DFT results

We ran PET-OMAD corrected by PBEsol, by classical dynamics on monoclinic Na7O2(PO4) in Cc, monoclinic (element: Na, temperature: 600, vacancies: 2) (remark: an upper limit) and found that its log₁₀ Dtr of Na (or upper bound) at 600 K for a vacancy fraction of 2% on its sublattice (classical MD, DFT-corrected potential) is -6.30 cm²/s and its log₁₀ Na-ion conductivity (or upper bound) at 600 K with 2% Na vacancies from MD with a DFT-corrected potential is -0.93 S/cm.

When orthorhombic Cs5BaPd9Se12(001) in Fmm2, orthorhombic is calculated with RPBE (remark: on the second side of (001), next to Cs and Se), the RPBE energy of O2 fragments coadsorbed on neighboring sites is -0.53 eV.

When Nb6BiTe in P4mm is calculated with r²SCAN, the magnetic moment is 0.0 Bohr magnetons per atom.

We ran r²SCAN on cubic YAl2 in Fd-3m, cubic and found that its ΔEf is -0.6 eV/atom. In the lab, it shows a formation enthalpy of -151 kJ/mol, or -0.523 eV/atom (298 K).

When half-Heusler MgAgSb is calculated with r2SCAN+rVV10, the magnetic moment is 0.0 Bohr magnetons per atom.

When tetragonal K4IrCuSn9 in P4/nmm, tetragonal is calculated with r2SCAN+rVV10, the ρ_calc is 4.64 g/cc, the energy relative to competing phases is 110 meV/atom and the cohesive energy of the solid is 3.27 eV/atom.

We ran r²SCAN on tetragonal LiAgBeSiS4 in I-4, tetragonal and found that its ΔEf is -0.9 eV/atom.

We ran HSE06 on AlTiO2(AsO4) in C2 and found that its ΔEf is -2.4 eV/atom.

When tetragonal Ti2IrTl in I4/mmm, tetragonal is calculated with r²SCAN, the ρ_calc is 11.37 g/cc, the energy relative to competing phases is 126 meV/atom, the cohesive energy of the solid is 5.10 eV/atom and the density of states at the Fermi level is 0.64 per eV per atom.

When orthorhombic Sr5Bi2Te2 in Cmce, orthorhombic is calculated with r2SCAN+rVV10, the mean atomic volume is 37 Å³/atom.

We ran r2SCAN+rVV10 on rucklidgeite (PbBi2Te4) and found that its calculated Eg^dir is 0.78 eV and its calculated Eg (with SOC) is 0.09 eV. Experiment gives it a band gap of 0.23 eV (an indirect gap, at 17 K, by angle-resolved photoemission, on a single crystal).

We ran r²SCAN on triclinic PrFeGe2(010) in P-1, triclinic and found that its work function Φ is 3.2 eV.

We ran HSE06 on Ba5Ta4O15 in P-3m1 and found that its calculated energy gap is 4.6 eV. When it is measured, the band gap is 4.06 eV (undoped).

When triclinic CuMoO3 in P-1, triclinic is calculated with r2SCAN+U, the incompressibility is 113 GPa.

We ran HSE06 on hexagonal CsLa2PS2 in P63/mmc, hexagonal and found that its calculated Eg^dir is 2.05 eV and its calculated Eg (with SOC) is 1.69 eV.

We ran r²SCAN on 1T-MnSe2 and found that its modulus of rigidity is 13 GPa and its elastic modulus is 34 GPa.

When rhombohedral LiTiV2F15 in R3c, rhombohedral is calculated with r2SCAN+U+rVV10, the ρ_calc is 3.27 g/cc and the energy relative to competing phases is 19 meV/atom.

When cubic Zr4Ge3 in I-43d, cubic is calculated with r²SCAN, the magnetic moment is 0.0 Bohr magnetons per atom.

When trigonal AgBe2AlO4 in P-3m1, trigonal is calculated with HSE06, the calculated Eg^dir is 4.01 eV, the calculated Eg (with SOC) is 3.48 eV, the ρ_calc is 5.09 g/cc and the energy relative to competing phases is 22 meV/atom.

We ran r²SCAN on Ni2Pd6CuAu3Al6 in Cm and found that its magnetic moment is 0.0 Bohr magnetons per atom.

We ran G₀W₀@r2SCAN (with r2SCAN's spin-orbit coupling added) on tetragonal Mg2HgCdSe4 in I-42m, tetragonal and found that its calculated direct bandgap Eg,dir (G0W0 with SOC) is 2.28 eV and its calculated offset of the smallest direct gap above the band gap in G0W0 with SOC is 0.00 eV.

When monoclinic SbP9 in P21/m, monoclinic is calculated with r2SCAN+rVV10, the mean atomic volume is 23 Å³/atom.

We ran HSE06 on monoclinic SbO2(OH)·H2O in Pc, monoclinic and found that its calculated energy gap is 4.3 eV.

We ran r²SCAN on tetragonal MgTaCN in P4/mmm, tetragonal and found that its incompressibility is 260 GPa.